{"compound": "lanthanum oxide", "space_group": "Pnma", "method": "r2SCAN", "calculated electronic band gap [eV]": 2.9, "experimental value": "La2O3 (P-3m1): band gap = 5.5 eV (optical edge)"}
{"compound": "NbTaBa₄Li₆N₈", "space_group": "C2", "method": "HSE06", "calculated electronic band gap [eV]": 3.4}
{"compound": "(100)-oriented Ir₂NbTiY surface", "space_group": "I4̄m2", "system": "8.6 Å film", "method": "LDA", "calculated electronic band gap [eV]": 0.0}
{"compound": "(001)-oriented VTi₄N₄ surface", "space_group": "I4/m", "system": "8.4 Å film", "method": "r2SCAN+D3(BJ)", "calculated electronic band gap [eV]": 0.0}
{"compound": "Zn2SnSe2S2", "space_group": "P2", "method": "HSEsol", "calculated electronic band gap [eV]": 1.6}
{"compound": "MoCoP₂", "space_group": "P6₃/mmc", "method": "HSE12", "calculated electronic band gap [eV]": 0.0}
{"compound": "Ti₆PbSrO₁₄", "space_group": "Pm", "method": "r2SCAN0", "calculated electronic band gap [eV]": 4.1}
{"compound": "(100)-oriented AlZn₂SrSi surface", "space_group": "I4mm", "system": "10.6 Å film", "method": "HSE06", "calculated electronic band gap [eV]": 0.0}
{"compound": "(101)-oriented Au₄Lu surface", "space_group": "I4/m", "system": "10.5 Å film", "method": "HSE06", "calculated electronic band gap [eV]": 0.0}
{"compound": "Ca4Pd2N", "space_group": "I4/mmm", "system": "(100) surface, 4.7 Å film", "method": "HSE03", "calculated electronic band gap [eV]": 0.0}
{"compound": "(100)-oriented AlZnBaSi₂ surface", "space_group": "I4̄m2", "system": "6.7 Å film", "method": "MS0", "calculated electronic band gap [eV]": 0.0}
{"compound": "InZn₂Mg₃", "space_group": "P4/mmm", "method": "HISS", "calculated electronic band gap [eV]": 0.0}
{"compound": "(100)-oriented PtEuGe₃ surface", "space_group": "I4mm", "system": "6.7 Å film", "method": "PBEsol", "calculated electronic band gap [eV]": 0.0}
{"compound": "Mg₂HgSeSTe", "space_group": "Cm", "method": "B3PW91", "calculated electronic band gap [eV]": 1.4}
{"compound": "(100)-oriented BiPd₈Pt₂ surface", "space_group": "C2/m", "system": "13.8 Å film", "method": "PBEsol", "calculated electronic band gap [eV]": 0.0}
{"compound": "Ir3Pt", "space_group": "R-3m", "system": "(11-20) surface, 8.2 Å film", "method": "HSE03", "calculated electronic band gap [eV]": 0.0}
{"compound": "(100)-oriented CdAg₂GeS₄ surface", "space_group": "I4̄2m", "system": "11.2 Å film", "method": "HSE12", "calculated electronic band gap [eV]": 2.3, "experimental value": "bulk CdAg2GeS4 (orthorhombic): band gap = 2.32 eV"}
{"compound": "K2HOBr", "space_group": "P21/m", "system": "(010) surface, 4.2 Å film", "method": "HSE06", "calculated electronic band gap [eV]": 4.7}
{"compound": "(110)-oriented AgAu₄ surface", "space_group": "C2/m", "system": "6.9 Å film", "method": "HSE06", "calculated electronic band gap [eV]": 0.0}
{"compound": "HfZrS4", "space_group": "C2/c", "system": "sheet, 1 layer", "method": "HSE06+D3", "calculated electronic band gap [eV]": 2.0}
{"compound": "Zr₄AsSeS₄", "space_group": "Cm", "method": "HSE12s", "calculated electronic band gap [eV]": 0.0}
{"compound": "(112̄0)-oriented SrHOCl surface", "space_group": "P6₃mc", "system": "4.1 Å film", "method": "PBEsol", "calculated electronic band gap [eV]": 4.3}
{"compound": "Ga2AlP2Sb", "space_group": "Cm", "method": "r2SCAN", "calculated electronic band gap [eV]": 1.1}
{"compound": "(100)-oriented SnTa₈ surface", "space_group": "I4/mmm", "system": "14.7 Å film", "method": "PBEsol", "calculated electronic band gap [eV]": 0.0}